PET-OMAD-S (machine-learned potential) predicts that cubic SnSrBa [F-43m, #216] has an average volume per atom of 44.3 Å3/atom.

rVV10 gives SnPbGe2Te6 [P312] (+0.5% biaxial strain in the (0001) plane) a DOS within ~0.2 eV of EF of 0.484 states/eV per atom, an E_strain of 0.346 meV/atom and an average in-plane normal stress (+ tensile, − compressive) of 0.280 GPa.

PBEsol on HSE06 bands+SOC gives tetragonal ZnBeS2 [I-42d, #122] an isotropically averaged electron mobility μe at room temperature of 187.3 cm² V⁻¹ s⁻¹, a μe,ab (300 K) of 222.8 cm² V⁻¹ s⁻¹, an electron mobility (∥ c, 300 K) of 116.2 cm² V⁻¹ s⁻¹, a Tr(μh)/3 at room temperature of 52.10 cm² V⁻¹ s⁻¹, a μh,ab (300 K) of 51.50 cm² V⁻¹ s⁻¹ and a μh (∥ c, 300 K) of 53.29 cm² V⁻¹ s⁻¹.

GGA-PBEsol predicts that hexagonal Ag5Hf [P-62m, #189] has a compression modulus of 128 GPa.

TM predicts that triclinic V2O2IBr3 [P1, #1] has a net magnetization of 0.25 μB/atom.

AM05 predicts that orthorhombic Sn2GeSi [Pmm2, #25] (under biaxial strain of -0.75% in the (001) plane) has a theoretical band gap of 0.00 eV.

HSE06 predicts that monoclinic ZnCd5Se2S2Te2 [Cm, #8] has a highest Gamma-point phonon wavenumber of the calculated cell of 285.4 cm-1 and a ΔE_mix vs. Cm Cd5ZnSe4Te2 and Cm Cd5ZnS4Te2 of 0.096 meV/atom.

revTPSS gives monoclinic Al3Zn2Mg [P2/m, #10] a DOS within ~0.4 eV of EF of 0.343 states/eV per atom.

r²SCAN gives cubic SnRh3 [Pm-3m, #221] (in the unit cell of Ni3Sn) a resistivity ρ at 300 K of 8.4 μΩ cm.

GGA-PBEsol gives tetragonal VBa2O4 [I4/mmm, #139] (under biaxial strain of +3% in the (100) plane) an average volume per atom of 15.0 Å3/atom.

LDA predicts that orthorhombic Cd3SeTe2 [Immm, #71] has a DOS within ~0.2 eV of EF of 0.397 states/eV per atom.

GGA-PBEsol gives tetragonal ZrAl3 [P4/mmm, #123] (in the unit cell of Mg3Zr) a basal-plane ρλ of 11.85 10⁻¹⁶ Ω m² and a ρ0λ along c of 10.40 10⁻¹⁶ Ω m².

WC gives orthorhombic Mg2Sr2SiGe [Pmc21, #26] a heat of formation of -0.57 eV per atom.

r²SCAN predicts that NaLiIn2Te4 [I-4] has an average volume per atom of 36.1 Å3/atom.

r²SCAN predicts that monoclinic Sc3Na2RbSe6 [Cm, #8] (remark: doubtful) has an electron effective mass of 0.87 m0.

GGA-PBEsol gives tetragonal VTaHf2C4 [I4/mmm, #139] (in the unit cell of Hf2TaNbC4) a DOS within ~0.2 eV of EF of 0.414 states/eV per atom.

HSE06 gives tetragonal In3Ru [P42/mnm, #136] (under biaxial strain of +1.2% in the (110) plane) a theoretical band gap of 0.56 eV.

AM05 gives monoclinic ZnCoSi [P21/m, #11] a heat of formation of -0.31 eV per atom.

GGA-PBEsol predicts that tetragonal Sn2InAg [P4/mmm, #123] has a lowest q = 0 optical phonon frequency ν_opt (minus sign if imaginary) of 39.98 cm-1.

r²SCAN predicts that orthorhombic GaInS2 [Pmn21, #31] (uniaxial strain ε = -1.6% along [010]) (remark: without LO-TO splitting) has a highest Γ-point phonon frequency of 377 cm-1.

HSE06 predicts that Ta2Pd [P4/nmm] has a theoretical band gap of 0.00 eV.

HSE06 gives tetragonal Zn3CdO4 [P-4m2, #115] (in the unit cell of MgZn3O4) a theoretical Eg (direct) of 1.760 eV. Experimentally, Zn3CdO4 (alloy, P63mc) has a band gap of 2.46 eV (film, near-band-edge luminescence).

GGA-PBEsol predicts that monoclinic ZnCu2GeSe2S2 [C2, #5] has a heat of formation of -0.41 eV per atom.

HSE06 predicts that Cs2AgPBr6 [Fm-3m] has a heat of formation of -1.04 eV per atom.

PET-OMAD-S (machine-learned potential) predicts that hexagonal BiCo [P63/mmc, #194] has a c44 of 81.18 GPa, a Poisson's ratio νH in the Hill approximation of 0.289, a longitudinal wave velocity of the polycrystalline aggregate of 3.914 km s⁻¹, a speed of sound (shear waves, polycrystal) of 2.131 km s⁻¹ and a θD from the mean sound velocity of 270.1 K.

GGA-PBEsol predicts that orthorhombic AgLi3Ba4Sb4 [Imm2, #44] (remark: doubtful) has a ⟨ε∞⟩ of 11.48 and a polarization-averaged long-wavelength refractive index of 3.388.

RS-DDH gives rhombohedral BaAsO3 [R3m, #160] a theoretical band gap of 3.84 eV.

r2SCAN+rVV10 gives rhombohedral Pt2PdTe3Se3 [R3, #146] a DOS within ~0.2 eV of EF of 0.368 states/eV per atom.

mBJ predicts that tetragonal NbCuAg2Te4 [P-42m, #111] has a theoretical Eg (direct) of 1.469 eV.

PET-MAD-S 1.6+D3(BJ) (machine-learned potential) gives tetragonal Ga2CuAsS2 [I-4m2, #119] a lowest q = 0 optical phonon frequency ν_opt (minus sign if imaginary) of 71.84 cm-1.

PET-OMAD-S (machine-learned potential) gives tetragonal Pb2Ag2Ba [I4/mmm, #139] a lowest q = 0 optical phonon frequency ν_opt (minus sign if imaginary) of -32.09 cm-1.

r²SCAN gives CaF2-type Ga2Pt (uniaxial ε_[001] = +2%, ε⊥ = 0) a DOS within ~0.2 eV of EF of 0.362 states/eV per atom, a Fermi-surface average of vF of 11.08 10⁵ m/s, an orientationally averaged unscreened plasma frequency of 8.387 eV, a bare in-plane plasma frequency ωp,ab of 8.283 eV, a c-axis unscreened plasma energy of 8.592 eV and a direction-averaged ρλ of 8.205 10⁻¹⁶ Ω m².